DFT results

| formula | space group | case | theory | result | lab value |
|---|---|---|---|---|---|
| K2MnGeF6 | R-3 | -2% biaxial strain in the (0001) plane | DFT-HSE06 | a-axis lattice constant 5.987 Å; c 15.10 Å; density 3.398 g/cm³; average nearest-neighbour interatomic distance 2.233 Å; min. F–1NN distance 2.107 Å; maximum first-shell F–neighbour separation r$_{max}$ 2.214 Å | - |
| cubic Hf$_{3}$Sn intermetallic | Pm$\bar{3}$n | - | HSE12s | calculated E$_{g}$ 0.00 eV | - |
| Zr2CoIn8 | P4/mmm | - | DFT-r2SCAN | formation energy per atom -0.22 eV/atom | - |
| ilmenite-type ZnTiO$_{3}$ | R$\bar{3}$ | - | DFT-PBEsol | VRH shear modulus G 59.69 GPa; VRH Young's modulus 162.2 GPa; elastic stiffness coefficient c$_{11}$ 336.2 GPa; elastic stiffness coefficient c$_{12}$ 173.2 GPa; elastic stiffness coefficient c$_{13}$ 116.6 GPa | - |
| orthorhombic ordered Mg$_{0.5}$Zn$_{0.5}$Se | Pmc2$_{1}$ | - | SG4 | volume per atom 24.2 A^3/atom | - |
| tetragonal Au$_{2}$InAsSe$_{4}$ | I$\bar{4}$ | - | DFT-HSE06 | density 6.778 g/cm³; average nearest-neighbour interatomic distance 2.611 Å; a-axis lattice constant 6.069 Å; c 11.97 Å; avg. NN distance at the In site (4 neighbors) 2.620 Å | - |
| cubic Cs$_{2}$RbAgF$_{6}$ (cesium rubidium silver fluoride) | Fm$\bar{3}$m | - | MS-B86bl | volume per atom 22.9 A^3/atom | - |
| C25H23NO | C2 | - | rVV10 | a-axis lattice constant 17.80 Å; lattice parameter b 6.953 Å; c 17.23 Å; density 1.285 g/cm³; average nearest-neighbour interatomic distance 1.147 Å; conventional-cell β 121.0 degrees | a = 18.188, b = 7.049, c = 17.257 Å (single crystal, single-crystal X-ray diffraction with a low-temperature system, on the paper's own axes) |